Compound  Symmetry  System  Functional  Remark  Result  experiment
CuAgGeS2Te  Cm  +1.5% biaxial strain in the (010) plane  r²SCANh  -  theoretical direct gap E_g,dir 1.111 eV; energy difference ΔE with respect to the unstrained lattice 3.686 meV per atom; mean in-plane normal stress in the tension-positive convention 1.668 GPa  -
ZrPt2S5Se  P3m1, #156  -  rVV10  -  elastic stiffness constant C44 17.05 GPa; ν (Hill average) 0.239  -
TaSn3S5Se3  Pm, #6  -  r²SCAN+rVV10  -  V/N 24.0 Å^3/atom  -
KNaHgTe2  I-4m2  -  r2SCAN  -  harmonic mean of the directional hole effective masses 0.180 m_0  -
ordered Mg0.75Cd0.25S  R-3m, #166  in the unit cell of Mg3ZnS4  PBEsol  without LO-TO splitting  highest phonon wavenumber at q = 0 (without LO–TO splitting) 398 1/cm  -
Ti-Au-Ga compound TiAuGa  F-43m, #216  -  PBEsol  -  bulk modulus B 132 GPa  -
magnesium zinc oxide (MgZn2O3)  P3m1, #156  -  PBE0  -  theoretical band gap E_g 3.67 eV  MgZn2O3 (alloy, P63mc): band gap 3.99 eV (film, optical transmission)
zinc-blende cadmium selenide  F-43m, #216  -  AM05  -  theoretical band gap E_g 0.67 eV  band gap 1.7 eV (sphalerite, 300 K, direct)
Fe2O3 (iron(III) oxide)  R-3c, #167  -  LAK  doubtful: the result may owe much to the strain of another method's geometry  density of states within about 0.2 eV of the Fermi energy 0.429 states/eV per atom; spin polarization near the Fermi level -1.13 %; max. atomic spin moment m_s 4.147 μB  ordered moment 5 μB (α, corundum, for Fe, approximate, neutron diffraction)
Sc2Ge2S7  C2/m, #12  -  MACE-MPA-0 (machine-learned potential)  -  V/N 24.0 Å^3/atom  -
Mg-Sc-Pd-Zn compound Mg5ScPd3Zn3  Imm2, #44  -  r2SCAN  without LO-TO splitting  highest phonon wavenumber at q = 0 (without LO–TO splitting) 290 1/cm  -
In2Al4Se5S  Cm  -  HSE06+D3(BJ)  -  bulk modulus B 31 GPa  -